Formula; Space group; experimental value; Theory; Calculated Eg (direct) [eV]
alpha-stannous selenide; Pnma; smallest direct gap 1.07 eV (orthorhombic (GeS-type, Pnma), single crystal, 20 K, photoreflectance); DFT-LDA; 0.626